| compound | symmetry | method | remark | result | experimental value |
|---|---|---|---|---|---|
| ordered Sn0.5Ge0.5Te | Pm, monoclinic | r2SCAN+rVV10 | - | r2SCAN phonon thermal conductivity in the a direction at 300 K from Boltzmann transport theory 2.19 W m⁻¹ K⁻¹; b-axis lattice thermal conductivity at 300 K from the Boltzmann transport equation with r2SCAN 2.93 W m⁻¹ K⁻¹; κL along c at 300 K (r2SCAN-BTE) 2.19 W m⁻¹ K⁻¹; r2SCAN BTE mean free path Λ50 at 50% thermal conductivity accumulation at 300 K 8.8 nm; isotopically pure average lattice thermal conductivity at 300 K (r2SCAN, BTE) 2.47 W m⁻¹ K⁻¹; 4ph scattering rate Γ_4ph normalised by the total rate for heat-carrying modes at 300 K (BTE with r2SCAN force constants) 13.1 % | - |
| BeCdSi2P4 | I-4 | r²SCAN | - | r2SCAN phonon thermal conductivity in the a direction at 300 K from Boltzmann transport theory 20.57 W m⁻¹ K⁻¹; b-axis lattice thermal conductivity at 300 K from the Boltzmann transport equation with r2SCAN 20.57 W m⁻¹ K⁻¹; κL along c at 300 K (r2SCAN-BTE) 19.59 W m⁻¹ K⁻¹; r2SCAN BTE mean free path Λ50 at 50% thermal conductivity accumulation at 300 K 224.0 nm; isotopically pure average lattice thermal conductivity at 300 K (r2SCAN, BTE) 21.16 W m⁻¹ K⁻¹; 4ph scattering rate Γ_4ph normalised by the total rate for heat-carrying modes at 300 K (BTE with r2SCAN force constants) 6.2 % | - |
| Al2GeTe | I-42d, tetragonal | r²SCAN | - | r2SCAN phonon thermal conductivity in the a direction at 300 K from Boltzmann transport theory 22.91 W m⁻¹ K⁻¹; b-axis lattice thermal conductivity at 300 K from the Boltzmann transport equation with r2SCAN 22.91 W m⁻¹ K⁻¹; κL along c at 300 K (r2SCAN-BTE) 21.44 W m⁻¹ K⁻¹; r2SCAN BTE mean free path Λ50 at 50% thermal conductivity accumulation at 300 K 374.0 nm; isotopically pure average lattice thermal conductivity at 300 K (r2SCAN, BTE) 23.65 W m⁻¹ K⁻¹; 4ph scattering rate Γ_4ph normalised by the total rate for heat-carrying modes at 300 K (BTE with r2SCAN force constants) 9.1 % | - |
| AgZn2GaO4 | I-42m | r²SCAN | - | r2SCAN phonon thermal conductivity in the a direction at 300 K from Boltzmann transport theory 3.85 W m⁻¹ K⁻¹; b-axis lattice thermal conductivity at 300 K from the Boltzmann transport equation with r2SCAN 3.85 W m⁻¹ K⁻¹; κL along c at 300 K (r2SCAN-BTE) 3.78 W m⁻¹ K⁻¹; r2SCAN BTE mean free path Λ50 at 50% thermal conductivity accumulation at 300 K 9.2 nm; isotopically pure average lattice thermal conductivity at 300 K (r2SCAN, BTE) 3.90 W m⁻¹ K⁻¹; 4ph scattering rate Γ_4ph normalised by the total rate for heat-carrying modes at 300 K (BTE with r2SCAN force constants) 22.6 % | - |
| Ga4GeSb2Te | I-42m, tetragonal | r²SCAN | - | r2SCAN phonon thermal conductivity in the a direction at 300 K from Boltzmann transport theory 13.37 W m⁻¹ K⁻¹; b-axis lattice thermal conductivity at 300 K from the Boltzmann transport equation with r2SCAN 13.37 W m⁻¹ K⁻¹; κL along c at 300 K (r2SCAN-BTE) 12.41 W m⁻¹ K⁻¹; r2SCAN BTE mean free path Λ50 at 50% thermal conductivity accumulation at 300 K 127.5 nm; isotopically pure average lattice thermal conductivity at 300 K (r2SCAN, BTE) 13.34 W m⁻¹ K⁻¹; 4ph scattering rate Γ_4ph normalised by the total rate for heat-carrying modes at 300 K (BTE with r2SCAN force constants) 10.5 % | - |
| Rb2PbO3 | Pnma | r²SCAN | - | r2SCAN phonon thermal conductivity in the a direction at 300 K from Boltzmann transport theory 1.65 W m⁻¹ K⁻¹; b-axis lattice thermal conductivity at 300 K from the Boltzmann transport equation with r2SCAN 1.00 W m⁻¹ K⁻¹; κL along c at 300 K (r2SCAN-BTE) 0.82 W m⁻¹ K⁻¹; r2SCAN BTE mean free path Λ50 at 50% thermal conductivity accumulation at 300 K 4.9 nm; isotopically pure average lattice thermal conductivity at 300 K (r2SCAN, BTE) 1.16 W m⁻¹ K⁻¹; 4ph scattering rate Γ_4ph normalised by the total rate for heat-carrying modes at 300 K (BTE with r2SCAN force constants) 14.8 % | - |
| In3SbSe6 | P-1 | r2SCAN+rVV10 | - | r2SCAN phonon thermal conductivity in the a direction at 300 K from Boltzmann transport theory 1.24 W m⁻¹ K⁻¹; b-axis lattice thermal conductivity at 300 K from the Boltzmann transport equation with r2SCAN 0.56 W m⁻¹ K⁻¹; κL along c at 300 K (r2SCAN-BTE) 0.44 W m⁻¹ K⁻¹; r2SCAN BTE mean free path Λ50 at 50% thermal conductivity accumulation at 300 K 8.0 nm; isotopically pure average lattice thermal conductivity at 300 K (r2SCAN, BTE) 0.73 W m⁻¹ K⁻¹; 4ph scattering rate Γ_4ph normalised by the total rate for heat-carrying modes at 300 K (BTE with r2SCAN force constants) 14.0 % | - |
| ZrW2O8 | C2/c | r²SCAN | - | r2SCAN phonon thermal conductivity in the a direction at 300 K from Boltzmann transport theory 2.29 W m⁻¹ K⁻¹; b-axis lattice thermal conductivity at 300 K from the Boltzmann transport equation with r2SCAN 1.71 W m⁻¹ K⁻¹; κL along c at 300 K (r2SCAN-BTE) 2.38 W m⁻¹ K⁻¹; r2SCAN BTE mean free path Λ50 at 50% thermal conductivity accumulation at 300 K 4.3 nm; isotopically pure average lattice thermal conductivity at 300 K (r2SCAN, BTE) 2.16 W m⁻¹ K⁻¹; 4ph scattering rate Γ_4ph normalised by the total rate for heat-carrying modes at 300 K (BTE with r2SCAN force constants) 15.6 % | ZrW2O8 (P213): thermal conductivity 0.8 W/(m K) (298 K) |
| Ba3Si2As4 | C2/c, monoclinic | r2SCAN+rVV10 | - | r2SCAN phonon thermal conductivity in the a direction at 300 K from Boltzmann transport theory 1.43 W m⁻¹ K⁻¹; b-axis lattice thermal conductivity at 300 K from the Boltzmann transport equation with r2SCAN 1.29 W m⁻¹ K⁻¹; κL along c at 300 K (r2SCAN-BTE) 1.32 W m⁻¹ K⁻¹; r2SCAN BTE mean free path Λ50 at 50% thermal conductivity accumulation at 300 K 21.9 nm; isotopically pure average lattice thermal conductivity at 300 K (r2SCAN, BTE) 1.43 W m⁻¹ K⁻¹; 4ph scattering rate Γ_4ph normalised by the total rate for heat-carrying modes at 300 K (BTE with r2SCAN force constants) 12.0 % | - |
| CaMgS2 | R-3m, rhombohedral | r²SCAN | - | r2SCAN phonon thermal conductivity in the a direction at 300 K from Boltzmann transport theory 8.94 W m⁻¹ K⁻¹; b-axis lattice thermal conductivity at 300 K from the Boltzmann transport equation with r2SCAN 8.94 W m⁻¹ K⁻¹; κL along c at 300 K (r2SCAN-BTE) 10.54 W m⁻¹ K⁻¹; r2SCAN BTE mean free path Λ50 at 50% thermal conductivity accumulation at 300 K 15.2 nm; isotopically pure average lattice thermal conductivity at 300 K (r2SCAN, BTE) 9.85 W m⁻¹ K⁻¹; 4ph scattering rate Γ_4ph normalised by the total rate for heat-carrying modes at 300 K (BTE with r2SCAN force constants) 18.4 % | - |
| MoTeSe | P-3m1, trigonal | r2SCAN+rVV10 | - | r2SCAN phonon thermal conductivity in the a direction at 300 K from Boltzmann transport theory 31.75 W m⁻¹ K⁻¹; b-axis lattice thermal conductivity at 300 K from the Boltzmann transport equation with r2SCAN 31.75 W m⁻¹ K⁻¹; κL along c at 300 K (r2SCAN-BTE) 2.00 W m⁻¹ K⁻¹; r2SCAN BTE mean free path Λ50 at 50% thermal conductivity accumulation at 300 K 109.3 nm; isotopically pure average lattice thermal conductivity at 300 K (r2SCAN, BTE) 23.49 W m⁻¹ K⁻¹; 4ph scattering rate Γ_4ph normalised by the total rate for heat-carrying modes at 300 K (BTE with r2SCAN force constants) 2.4 % | - |
| Sb2Te2S | R-3m, rhombohedral | r2SCAN+rVV10 | - | r2SCAN phonon thermal conductivity in the a direction at 300 K from Boltzmann transport theory 2.10 W m⁻¹ K⁻¹; b-axis lattice thermal conductivity at 300 K from the Boltzmann transport equation with r2SCAN 2.10 W m⁻¹ K⁻¹; κL along c at 300 K (r2SCAN-BTE) 0.54 W m⁻¹ K⁻¹; r2SCAN BTE mean free path Λ50 at 50% thermal conductivity accumulation at 300 K 16.0 nm; isotopically pure average lattice thermal conductivity at 300 K (r2SCAN, BTE) 1.59 W m⁻¹ K⁻¹; 4ph scattering rate Γ_4ph normalised by the total rate for heat-carrying modes at 300 K (BTE with r2SCAN force constants) 14.0 % | - |
| Ga2GeS | I-42d, tetragonal | r2SCAN+rVV10 | - | r2SCAN phonon thermal conductivity in the a direction at 300 K from Boltzmann transport theory 10.82 W m⁻¹ K⁻¹; b-axis lattice thermal conductivity at 300 K from the Boltzmann transport equation with r2SCAN 10.82 W m⁻¹ K⁻¹; κL along c at 300 K (r2SCAN-BTE) 10.68 W m⁻¹ K⁻¹; r2SCAN BTE mean free path Λ50 at 50% thermal conductivity accumulation at 300 K 120.5 nm; isotopically pure average lattice thermal conductivity at 300 K (r2SCAN, BTE) 11.01 W m⁻¹ K⁻¹; 4ph scattering rate Γ_4ph normalised by the total rate for heat-carrying modes at 300 K (BTE with r2SCAN force constants) 9.0 % | - |
| Cu2CdGeTeSe3 | Cm, monoclinic | r2SCAN+rVV10 | - | r2SCAN phonon thermal conductivity in the a direction at 300 K from Boltzmann transport theory 3.87 W m⁻¹ K⁻¹; b-axis lattice thermal conductivity at 300 K from the Boltzmann transport equation with r2SCAN 4.03 W m⁻¹ K⁻¹; κL along c at 300 K (r2SCAN-BTE) 3.55 W m⁻¹ K⁻¹; r2SCAN BTE mean free path Λ50 at 50% thermal conductivity accumulation at 300 K 122.3 nm; isotopically pure average lattice thermal conductivity at 300 K (r2SCAN, BTE) 3.77 W m⁻¹ K⁻¹; Γ_4ph/Γ_total of heat-carrying phonons (r2SCAN+vdW, 300 K) 15.2 % | - |
| Sc2MoO6 | P42/mnm, tetragonal | r²SCAN | - | r2SCAN phonon thermal conductivity in the a direction at 300 K from Boltzmann transport theory 7.03 W m⁻¹ K⁻¹; b-axis lattice thermal conductivity at 300 K from the Boltzmann transport equation with r2SCAN 7.03 W m⁻¹ K⁻¹; κL along c at 300 K (r2SCAN-BTE) 7.31 W m⁻¹ K⁻¹; r2SCAN BTE mean free path Λ50 at 50% thermal conductivity accumulation at 300 K 14.6 nm; isotopically pure average lattice thermal conductivity at 300 K (r2SCAN, BTE) 7.19 W m⁻¹ K⁻¹; 4ph scattering rate Γ_4ph normalised by the total rate for heat-carrying modes at 300 K (BTE with r2SCAN force constants) 12.1 % | - |
| zirconium nitride fluoride | P21/c, monoclinic | r²SCAN | - | r2SCAN phonon thermal conductivity in the a direction at 300 K from Boltzmann transport theory 4.56 W m⁻¹ K⁻¹; b-axis lattice thermal conductivity at 300 K from the Boltzmann transport equation with r2SCAN 7.44 W m⁻¹ K⁻¹; κL along c at 300 K (r2SCAN-BTE) 9.07 W m⁻¹ K⁻¹; r2SCAN BTE mean free path Λ50 at 50% thermal conductivity accumulation at 300 K 9.1 nm; isotopically pure average lattice thermal conductivity at 300 K (r2SCAN, BTE) 7.10 W m⁻¹ K⁻¹; 4ph scattering rate Γ_4ph normalised by the total rate for heat-carrying modes at 300 K (BTE with r2SCAN force constants) 7.3 % | - |
| Al2BiP | I-42d | r2SCAN+rVV10 | - | r2SCAN phonon thermal conductivity in the a direction at 300 K from Boltzmann transport theory 24.12 W m⁻¹ K⁻¹; b-axis lattice thermal conductivity at 300 K from the Boltzmann transport equation with r2SCAN 24.12 W m⁻¹ K⁻¹; κL along c at 300 K (r2SCAN-BTE) 20.39 W m⁻¹ K⁻¹; r2SCAN BTE mean free path Λ50 at 50% thermal conductivity accumulation at 300 K 743.7 nm; isotopically pure average lattice thermal conductivity at 300 K (r2SCAN, BTE) 22.88 W m⁻¹ K⁻¹; 4ph scattering rate Γ_4ph normalised by the total rate for heat-carrying modes at 300 K (BTE with r2SCAN force constants) 9.4 % | - |
| LiBaSb | P63/mmc, hexagonal | r2SCAN+rVV10 | - | r2SCAN phonon thermal conductivity in the a direction at 300 K from Boltzmann transport theory 3.89 W m⁻¹ K⁻¹; b-axis lattice thermal conductivity at 300 K from the Boltzmann transport equation with r2SCAN 3.89 W m⁻¹ K⁻¹; κL along c at 300 K (r2SCAN-BTE) 3.49 W m⁻¹ K⁻¹; r2SCAN BTE mean free path Λ50 at 50% thermal conductivity accumulation at 300 K 25.7 nm; isotopically pure average lattice thermal conductivity at 300 K (r2SCAN, BTE) 3.85 W m⁻¹ K⁻¹; 4ph scattering rate Γ_4ph normalised by the total rate for heat-carrying modes at 300 K (BTE with r2SCAN force constants) 23.7 % | - |
| Cs2Pt3Se4 | Fmmm, orthorhombic | r²SCAN | - | r2SCAN phonon thermal conductivity in the a direction at 300 K from Boltzmann transport theory 2.74 W m⁻¹ K⁻¹; b-axis lattice thermal conductivity at 300 K from the Boltzmann transport equation with r2SCAN 2.42 W m⁻¹ K⁻¹; κL along c at 300 K (r2SCAN-BTE) 0.28 W m⁻¹ K⁻¹; r2SCAN BTE mean free path Λ50 at 50% thermal conductivity accumulation at 300 K 13.7 nm; isotopically pure average lattice thermal conductivity at 300 K (r2SCAN, BTE) 1.84 W m⁻¹ K⁻¹; 4ph scattering rate Γ_4ph normalised by the total rate for heat-carrying modes at 300 K (BTE with r2SCAN force constants) 16.5 % | - |
| Cd2Sn2Bi3P | C2, monoclinic | r2SCAN+rVV10 | without scattering by electrons; metallic, and in good metals electrons carry most of the heat; the lattice part leaves out scattering by electrons, so may be too high | r2SCAN phonon thermal conductivity in the a direction at 300 K from Boltzmann transport theory 0.89 W m⁻¹ K⁻¹; b-axis lattice thermal conductivity at 300 K from the Boltzmann transport equation with r2SCAN 1.00 W m⁻¹ K⁻¹; κL along c at 300 K (r2SCAN-BTE) 0.99 W m⁻¹ K⁻¹; isotopically pure average lattice thermal conductivity at 300 K (r2SCAN, BTE) 0.95 W m⁻¹ K⁻¹; max. principal κL (300 K, BTE, r2SCAN) 1.00 W m⁻¹ K⁻¹ | - |
| Y2TeS2 | Immm, orthorhombic | r²SCAN | - | r2SCAN phonon thermal conductivity in the a direction at 300 K from Boltzmann transport theory 6.08 W m⁻¹ K⁻¹; b-axis lattice thermal conductivity at 300 K from the Boltzmann transport equation with r2SCAN 5.58 W m⁻¹ K⁻¹; κL along c at 300 K (r2SCAN-BTE) 3.55 W m⁻¹ K⁻¹; r2SCAN BTE mean free path Λ50 at 50% thermal conductivity accumulation at 300 K 23.1 nm; isotopically pure average lattice thermal conductivity at 300 K (r2SCAN, BTE) 5.12 W m⁻¹ K⁻¹; 4ph scattering rate Γ_4ph normalised by the total rate for heat-carrying modes at 300 K (BTE with r2SCAN force constants) 22.8 % | - |
| Cu2CdGeTe2Se2 | C2, monoclinic | r2SCAN+rVV10 | - | r2SCAN phonon thermal conductivity in the a direction at 300 K from Boltzmann transport theory 3.62 W m⁻¹ K⁻¹; b-axis lattice thermal conductivity at 300 K from the Boltzmann transport equation with r2SCAN 3.85 W m⁻¹ K⁻¹; κL along c at 300 K (r2SCAN-BTE) 3.95 W m⁻¹ K⁻¹; r2SCAN BTE mean free path Λ50 at 50% thermal conductivity accumulation at 300 K 110.8 nm; isotopically pure average lattice thermal conductivity at 300 K (r2SCAN, BTE) 3.77 W m⁻¹ K⁻¹; 4ph scattering rate Γ_4ph normalised by the total rate for heat-carrying modes at 300 K (BTE with r2SCAN force constants) 15.9 % | - |
| ThRu2P2 | Pnma, orthorhombic | r²SCAN | - | r2SCAN phonon thermal conductivity in the a direction at 300 K from Boltzmann transport theory 8.32 W m⁻¹ K⁻¹; b-axis lattice thermal conductivity at 300 K from the Boltzmann transport equation with r2SCAN 10.95 W m⁻¹ K⁻¹; κL along c at 300 K (r2SCAN-BTE) 7.30 W m⁻¹ K⁻¹; r2SCAN BTE mean free path Λ50 at 50% thermal conductivity accumulation at 300 K 83.6 nm; isotopically pure average lattice thermal conductivity at 300 K (r2SCAN, BTE) 8.97 W m⁻¹ K⁻¹; 4ph scattering rate Γ_4ph normalised by the total rate for heat-carrying modes at 300 K (BTE with r2SCAN force constants) 1.9 % | - |
| silver metasilicate | P212121, orthorhombic | r²SCAN | - | r2SCAN phonon thermal conductivity in the a direction at 300 K from Boltzmann transport theory 1.98 W m⁻¹ K⁻¹; b-axis lattice thermal conductivity at 300 K from the Boltzmann transport equation with r2SCAN 1.07 W m⁻¹ K⁻¹; κL along c at 300 K (r2SCAN-BTE) 1.39 W m⁻¹ K⁻¹; r2SCAN BTE mean free path Λ50 at 50% thermal conductivity accumulation at 300 K 6.5 nm; isotopically pure average lattice thermal conductivity at 300 K (r2SCAN, BTE) 1.49 W m⁻¹ K⁻¹; 4ph scattering rate Γ_4ph normalised by the total rate for heat-carrying modes at 300 K (BTE with r2SCAN force constants) 13.1 % | - |
| ScGaO3 | P63cm | r²SCAN | - | r2SCAN phonon thermal conductivity in the a direction at 300 K from Boltzmann transport theory 12.84 W m⁻¹ K⁻¹; b-axis lattice thermal conductivity at 300 K from the Boltzmann transport equation with r2SCAN 12.84 W m⁻¹ K⁻¹; κL along c at 300 K (r2SCAN-BTE) 13.39 W m⁻¹ K⁻¹; r2SCAN BTE mean free path Λ50 at 50% thermal conductivity accumulation at 300 K 58.2 nm; isotopically pure average lattice thermal conductivity at 300 K (r2SCAN, BTE) 13.27 W m⁻¹ K⁻¹; 4ph scattering rate Γ_4ph normalised by the total rate for heat-carrying modes at 300 K (BTE with r2SCAN force constants) 3.0 % | - |
| barium aluminum borate difluoride | P-62c, hexagonal | r²SCAN | - | r2SCAN phonon thermal conductivity in the a direction at 300 K from Boltzmann transport theory 3.16 W m⁻¹ K⁻¹; b-axis lattice thermal conductivity at 300 K from the Boltzmann transport equation with r2SCAN 3.16 W m⁻¹ K⁻¹; κL along c at 300 K (r2SCAN-BTE) 2.74 W m⁻¹ K⁻¹; r2SCAN BTE mean free path Λ50 at 50% thermal conductivity accumulation at 300 K 14.9 nm; isotopically pure average lattice thermal conductivity at 300 K (r2SCAN, BTE) 3.06 W m⁻¹ K⁻¹; 4ph scattering rate Γ_4ph normalised by the total rate for heat-carrying modes at 300 K (BTE with r2SCAN force constants) 14.1 % | - |
| Tb2PbTe | I41/amd, tetragonal | r²SCAN | without scattering by electrons; metallic, and in good metals electrons carry most of the heat; the lattice part leaves out scattering by electrons, so may be too high | r2SCAN phonon thermal conductivity in the a direction at 300 K from Boltzmann transport theory 15.61 W m⁻¹ K⁻¹; b-axis lattice thermal conductivity at 300 K from the Boltzmann transport equation with r2SCAN 15.61 W m⁻¹ K⁻¹; κL along c at 300 K (r2SCAN-BTE) 10.16 W m⁻¹ K⁻¹; isotopically pure average lattice thermal conductivity at 300 K (r2SCAN, BTE) 13.92 W m⁻¹ K⁻¹; max. principal κL (300 K, BTE, r2SCAN) 15.61 W m⁻¹ K⁻¹ | - |
| CaZnO2 | Pna21, orthorhombic | r²SCAN | - | r2SCAN phonon thermal conductivity in the a direction at 300 K from Boltzmann transport theory 5.58 W m⁻¹ K⁻¹; b-axis lattice thermal conductivity at 300 K from the Boltzmann transport equation with r2SCAN 6.30 W m⁻¹ K⁻¹; κL along c at 300 K (r2SCAN-BTE) 7.66 W m⁻¹ K⁻¹; r2SCAN BTE mean free path Λ50 at 50% thermal conductivity accumulation at 300 K 15.8 nm; isotopically pure average lattice thermal conductivity at 300 K (r2SCAN, BTE) 6.62 W m⁻¹ K⁻¹; 4ph scattering rate Γ_4ph normalised by the total rate for heat-carrying modes at 300 K (BTE with r2SCAN force constants) 11.9 % | - |
| perovskite barium metastannate | - | r²SCAN | - | r2SCAN phonon thermal conductivity in the a direction at 300 K from Boltzmann transport theory 8.45 W m⁻¹ K⁻¹; b-axis lattice thermal conductivity at 300 K from the Boltzmann transport equation with r2SCAN 8.45 W m⁻¹ K⁻¹; κL along c at 300 K (r2SCAN-BTE) 8.45 W m⁻¹ K⁻¹; r2SCAN BTE mean free path Λ50 at 50% thermal conductivity accumulation at 300 K 15.8 nm; isotopically pure average lattice thermal conductivity at 300 K (r2SCAN, BTE) 8.55 W m⁻¹ K⁻¹; 4ph scattering rate Γ_4ph normalised by the total rate for heat-carrying modes at 300 K (BTE with r2SCAN force constants) 12.0 % | thermal conductivity 9.7 W/(m K) (ceramic, 298 K, 95% dense, laser flash), thermal conductivity 9.7 W/(m K) (polycrystal, 95% dense, 295 K, from thermal diffusivity and heat capacity) |
| Cu2Ga2TeSe3 | C2 | r²SCAN | - | r2SCAN phonon thermal conductivity in the a direction at 300 K from Boltzmann transport theory 7.51 W m⁻¹ K⁻¹; b-axis lattice thermal conductivity at 300 K from the Boltzmann transport equation with r2SCAN 6.44 W m⁻¹ K⁻¹; κL along c at 300 K (r2SCAN-BTE) 6.99 W m⁻¹ K⁻¹; r2SCAN BTE mean free path Λ50 at 50% thermal conductivity accumulation at 300 K 174.2 nm; isotopically pure average lattice thermal conductivity at 300 K (r2SCAN, BTE) 7.08 W m⁻¹ K⁻¹; 4ph scattering rate Γ_4ph normalised by the total rate for heat-carrying modes at 300 K (BTE with r2SCAN force constants) 12.4 % | - |
| Ga2SiTe | I-42d, tetragonal | r²SCAN | - | r2SCAN phonon thermal conductivity in the a direction at 300 K from Boltzmann transport theory 12.24 W m⁻¹ K⁻¹; b-axis lattice thermal conductivity at 300 K from the Boltzmann transport equation with r2SCAN 12.24 W m⁻¹ K⁻¹; κL along c at 300 K (r2SCAN-BTE) 10.87 W m⁻¹ K⁻¹; r2SCAN BTE mean free path Λ50 at 50% thermal conductivity accumulation at 300 K 153.3 nm; isotopically pure average lattice thermal conductivity at 300 K (r2SCAN, BTE) 12.17 W m⁻¹ K⁻¹; 4ph scattering rate Γ_4ph normalised by the total rate for heat-carrying modes at 300 K (BTE with r2SCAN force constants) 9.7 % | - |
| La2C2Te | C2/c, monoclinic | r²SCAN | without scattering by electrons; metallic, and in good metals electrons carry most of the heat; the lattice part leaves out scattering by electrons, so may be too high | r2SCAN phonon thermal conductivity in the a direction at 300 K from Boltzmann transport theory 4.53 W m⁻¹ K⁻¹; b-axis lattice thermal conductivity at 300 K from the Boltzmann transport equation with r2SCAN 2.50 W m⁻¹ K⁻¹; κL along c at 300 K (r2SCAN-BTE) 2.82 W m⁻¹ K⁻¹; isotopically pure average lattice thermal conductivity at 300 K (r2SCAN, BTE) 3.34 W m⁻¹ K⁻¹; max. principal κL (300 K, BTE, r2SCAN) 4.56 W m⁻¹ K⁻¹ | - |